formula & symmetry & system & measured & functional & volume [Å^3/atom] \\
\hline
PbSnI$_{4}$ & C2/m, #12 & - & - & rev-vdW-DF2 & 42 \\
GaAlNP & Pmm2, #25 & +0.5% axial strain in the [100] direction & - & MACE-MPA-0 (machine-learned potential) & 15 \\
ordered Cd$_{0.25}$Zn$_{0.75}$O & Cm, #8 & ordered P1 structure with 46% unlike-atom pairs & - & WC & 13 \\
ScGa$_{2}$N$_{3}$ & P3m1, #156 & - & - & GGA-PBE & 13 \\
Ge9Si & R3m & -1% uniaxial strain along [11-20] & - & DFT-LDA & 22 \\
Nb4AsP3 & C2 & -1% biaxial strain in the (010) plane & - & PET-MAD-S 1.6 (machine-learned potential) & 16 \\
Dy2IrNi & Fm-3m & - & - & GGA-PBEsol & 19 \\
NbW$_{2}$Mo & Cmm2, #35 & -3% equibiaxial strain in (010) & - & PET-MAD-S 1.6 (machine-learned potential) & 16 \\
TiS$_{2}$ & P$\bar{3}$m1, #164 & - & volume = 18.96 Å³/atom (diffraction) & optB88-vdW & 20 \\
Zr$_{2}$SnTiO$_{8}$ & I$\bar{4}$2m, #121 & - & - & GGA-PBE & 11 \\
Mg$_{5}$ZnO$_{6}$ & Cmmm, #65 & - & - & MACE-MPA-0 (machine-learned potential) & 10 \\
ordered Sn$_{0.5}$Si$_{2.5}$C & Cm, #8 & -3% equibiaxial strain in (001) & - & GFN1-xTB (tight binding) & 17 \\
TiZr$_{2}$O$_{6}$ & Immm, #71 & - & - & PET-OMat-S+D3(BJ) (machine-learned potential) & 10 \\
AlMoCo6 & P4/mmm & - & - & DFT-LDA & 11 \\
Sr2MgGe2O7 & P-421m & - & - & SevenNet-0 (machine-learned potential) & 15 \\
BGaAl2Sb4 & Cm & - & - & GGA-PBE & 27 \\
ZrTa2C3 & P21/m & -1% uniaxial strain along [001] & - & SevenNet-0 (machine-learned potential) & 12 \\
Mo2SSe2Te & P21/m & -1.2% biaxial strain in the (001) plane & - & PBE+D3(BJ) & 20 \\
ordered W$_{0.75}$Mo$_{0.25}$STe & P3m1, #156 & - & - & PBE+D3(BJ) & 20 \\
Gd$_{4}$PtGa$_{12}$ & Im$\bar{3}$m, #229 & - & - & PBE+U & 19 \\
TiMo$_{2}$SnS$_{8}$ & C2/m, #12 & -0.8% equibiaxial strain in (001) & - & PET-OMat-S (machine-learned potential) & 21 \\
ZrGe$_{3}$O$_{8}$ & Cmmm, #65 & - & - & r²SCAN & 10 \\
FeCo$_{3}$ & Pm$\bar{3}$m, #221 & - & - & PET-OMat-S (machine-learned potential) & 11 \\
TaVMoC$_{2}$ & R3m, #160 & - & - & GGA-PBE & 12 \\